Computed values

crystal	space group	case	functional	volume per atom [Å³/atom]	lab value
Au5Co4	I4/mmm	no spin	PBEsol	14.0	-
Ni6CoZr	P4/mmm	-	PBEsol	11.6	-
AlInSrS4	P4/nbm	-	r²SCAN	25.6	-
Co2WV3Ge3	Amm2	-	PBEsol	13.2	-
CrSbBi	C2/m	-	r²SCAN+rVV10	23.4	-
C4Cl6Ge2O4Ru	P2_1/c	-	PET-OMat-S+D3(BJ) (machine-learned potential)	22.1	volume 22.58 Å³/atom (diffraction)
TaMo3Se8	P-3m1	-	rev-vdW-DF2	20.7	-
C2H6N10O2	P-1	at 2 GPa	vdW-DF3-opt2	8.1	C2H6N10O2 (P-1) at ambient pressure: volume 8.73 Å³/atom (153 K, diffraction)
Bi2PtLa2	P6_3/mmc	-	PBEsol	29.6	-
Cu3Zr5	P4/mmm	-	PBEsol	18.2	-
SiGe4	R-3m	+1% biaxial strain in the (11-20) plane	r²SCAN	22.6	-
oxygen	I4/mmm	-	HSE06+D3(BJ)	10.9	-
Pb3GeSn2	P3m1	-	MACE-MPA-0 (machine-learned potential)	36.9	-
sodium bismuth disulfide	I4_1/amd	-	PBEsol	22.9	-
InFeRuNb	F-43m	+1.5% biaxial strain in the (001) plane	PBEsol	15.1	-
Rh6NdGe4	P-6m2	at 8 GPa	PBEsol	14.8	-
LiKRbAs	P2_1/m	-	r²SCAN	31.9	-
AlSH	P-6m2	-	PBEsol	10.9	-
δ-SnAu	-	-	PBEsol+D3(BJ)	21.8	volume 22.35 Å³/atom (diffraction)
SnC2N2Se2	P-1	-	r²SCAN+rVV10	21.0	-
Nb6Cr2Sn	Imm2	-1.5% biaxial strain in the (001) plane	r²SCAN	16.6	-
silver indium diselenide	P4_2/m	+1% uniaxial strain along [100]	r²SCAN	33.8	unstrained AgInSe2 (I-42d): volume 27.27 Å³/atom (diffraction)
Ti2MoCo6Ni3	R3m	-	HSE06	11.1	-
L12 Ir3Ti	-	-	PET-OMat-S (machine-learned potential)	14.5	volume 14.21 Å³/atom (diffraction)